{"formula": "Sc3PtZn2", "sg": "P-3m1, No. 164", "xc": "DFT (r2SCAN)", "cell volume per atom [Å3/atom]": 18.1}
{"formula": "BiSnTe3", "sg": "P-31m, No. 162", "xc": "r²SCAN+rVV10", "bulk modulus B [GPa]": 24}
{"formula": "AlHfBO5", "sg": "P4/nmm, No. 129", "xc": "DFT (r2SCAN)", "cell volume per atom [Å3/atom]": 11.8}
{"formula": "ScTi3O6", "sg": "Cmmm", "xc": "r²SCAN+U", "cell volume per atom [Å3/atom]": 11.5}
{"formula": "zinc oxide", "sg": "P6_3/mmc, No. 194", "case": "start: r²SCAN", "xc": "G₀W₀@r²SCAN", "smallest direct energy gap from single-shot GW with r²SCAN orbitals and eigenvalues [eV]": 2.41, "observed": "ZnO (wurtzite, P63mc): band gap 3.2 eV"}
{"formula": "niobium oxyphosphate", "sg": "Pnma, No. 62", "xc": "DFT (r2SCAN)", "theoretical band gap [eV]": 3.71}
{"formula": "Re3Be4B4", "sg": "I4/mmm, No. 139", "xc": "DFT (r2SCAN)", "calculated density [g/cm³]": 11.11, "energy relative to competing phases [meV per atom]": 323, "cohesive energy [eV atom⁻¹]": 5.76, "D(E_F) [per eV per atom]": 0.38}
{"formula": "Mn4IrAl", "sg": "Amm2, No. 38", "xc": "DFT (r2SCAN)", "energy gain of noncollinear order over the lowest collinear state [meV per magnetic atom]": 45.6, "energy gain of noncollinear order at fixed geometry [meV per magnetic atom]": 39.3, "energy lowering from the most stable planar or collinear to a non-coplanar spin structure [meV per magnetic atom]": 0.0, "energy lowering from the trial's own spin structure to the most stable one found, whether collinear or non-collinear [meV per magnetic atom]": 45.6, "angle between the nearest non-collinear spins [°]": 118, "resultant moment per magnetic site with spin orientations relaxed [μ_B]": 0.56}
{"formula": "CaCl2", "sg": "Fm-3m", "xc": "DFT (r2SCAN)", "cell volume per atom [Å3/atom]": 25.1, "observed": "CaCl2 (Pnnm): volume 28.09 Å³/atom (diffraction)"}
{"formula": "ordered Sn0.5Ge0.5O2", "sg": "Pbcn, No. 60", "xc": "r²SCAN+rVV10", "theoretical band gap [eV]": 2.18}
{"formula": "Rh3V2O10", "sg": "P4_2/mnm, No. 136", "xc": "r²SCAN+DMFT at 600 K", "magnetic-ion PDOS normalized to the total DOS at the poorer DMFT gap edge (0 when the gap is absent or determined by a wide band) [%]": 0.00}
{"formula": "MgVN2", "sg": "P6_3/mmc, No. 194", "case": "no spin", "xc": "DFT (r2SCAN)", "theoretical band gap [eV]": 0.00}
{"formula": "HfNbNi2", "sg": "R3m, No. 160", "xc": "DFT (r2SCAN)", "calculated density [g/cm³]": 11.03, "energy relative to competing phases [meV per atom]": 71, "cohesive energy [eV atom⁻¹]": 5.83, "D(E_F) [per eV per atom]": 0.83}
{"formula": "Cu2MnGeO4", "sg": "Pmn2_1, No. 31", "case": "start: HSE06", "xc": "DFT (HSE06)", "E_g (HSE06 starting point for G₀W₀) [eV]": 1.18}
{"formula": "Co3Si", "sg": "Cmcm, No. 63", "case": "(001)-oriented surface", "xc": "DFT (r2SCAN)", "surface energy σ [J/m²]": 2.37}
{"formula": "copper iron selenide", "sg": "I-42d, No. 122", "xc": "DFT (r2SCAN)", "net magnetization [μ_B/atom]": 0.00}
{"formula": "TaW2", "sg": "Fd-3m, No. 227", "xc": "DFT (r2SCAN)", "theoretical band gap [eV]": 0.00}
{"formula": "ordered ScCo2Sn0.5Ge0.5", "sg": "P4/mmm, No. 123", "case": "double counting: fixed, bands: pbesol, kelvin: 600", "xc": "PBEsol+DMFT at 600 K with a fixed double counting", "magnetic-ion PDOS normalized to the total DOS at the poorer DMFT gap edge (0 when the gap is absent or determined by a wide band) [%]": 0.00}
{"formula": "Y2Co3Zn14", "sg": "R-3m, No. 166", "xc": "DFT (r2SCAN)", "net magnetization [μ_B/atom]": 0.00}
{"formula": "Na2Mn3SiO6", "sg": "P31m, No. 157", "xc": "hybrid DFT (HSE06)", "net magnetization [μ_B/atom]": 0.00}
{"formula": "L21 Co2MnSb", "case": "(210)-oriented surface", "xc": "DFT (r2SCAN)", "surface energy σ [J/m²]": 1.82}
{"formula": "Ba2Cu2Se3", "sg": "P21/m", "xc": "DFT (r2SCAN)", "cell volume per atom [Å3/atom]": 26.4}
{"formula": "Zr2Co2In", "sg": "P4/mbm, No. 127", "case": "double counting: fixed, bands: r2scan, kelvin: 600", "xc": "r²SCAN+DMFT at 600 K with a fixed double counting", "magnetic-ion PDOS normalized to the total DOS at the poorer DMFT gap edge (0 when the gap is absent or determined by a wide band) [%]": 0.00}
{"formula": "Cr3SiTe4", "sg": "Cmmm, No. 65", "xc": "DFT (r2SCAN)", "site magnetic moment (max.) [μ_B]": 3.15, "saturation magnetic polarisation J_s [T]": 0.14, "modulus of the electron spin polarization P(E_F) [%]": 31}
{"formula": "BaCuGaP2", "sg": "P21/c", "xc": "hybrid DFT (HSE06)", "enthalpy of formation [eV atom⁻¹]": -0.75}
{"formula": "Li8Mn3Ti4O15", "sg": "Cmc2_1, No. 36", "xc": "r²SCAN+U", "bulk modulus B [GPa]": 109}
{"formula": "TaV4CoGa4", "sg": "P4/m, No. 83", "xc": "DFT (r2SCAN)", "modulus of rigidity [GPa]": 78, "tensile modulus [GPa]": 198}
{"formula": "ZnBeSi2N4", "sg": "I-4, No. 82", "xc": "DFT (r2SCAN)", "theoretical band gap [eV]": 4.04}
{"formula": "Sc6SbO12", "sg": "R-3, No. 148", "xc": "DFT (r2SCAN)", "tensile strain at maximum stress [%]": 10, "theoretical tensile strength along c [GPa]": 13.7}
{"formula": "Mg3MnRu3Sb3O20", "sg": "Cmm2", "xc": "DFT (r2SCAN)", "site magnetic moment (max.) [μ_B]": 2.33, "saturation magnetic polarisation J_s [T]": 0.07}
{"formula": "lithium superoxide", "sg": "Cccm, No. 66", "xc": "hybrid DFT (HSE06)", "cell volume per atom [Å3/atom]": 12.4, "observed": "LiO2 (Fm-3m): volume 8.59 Å³/atom (diffraction)"}
{"formula": "W2MoO7", "sg": "P1, No. 1", "xc": "r²SCAN+U+rVV10", "remark": "the magnetic order is undecided", "site magnetic moment (max.) [μ_B]": 1.52, "saturation magnetic polarisation J_s [T]": 0.14}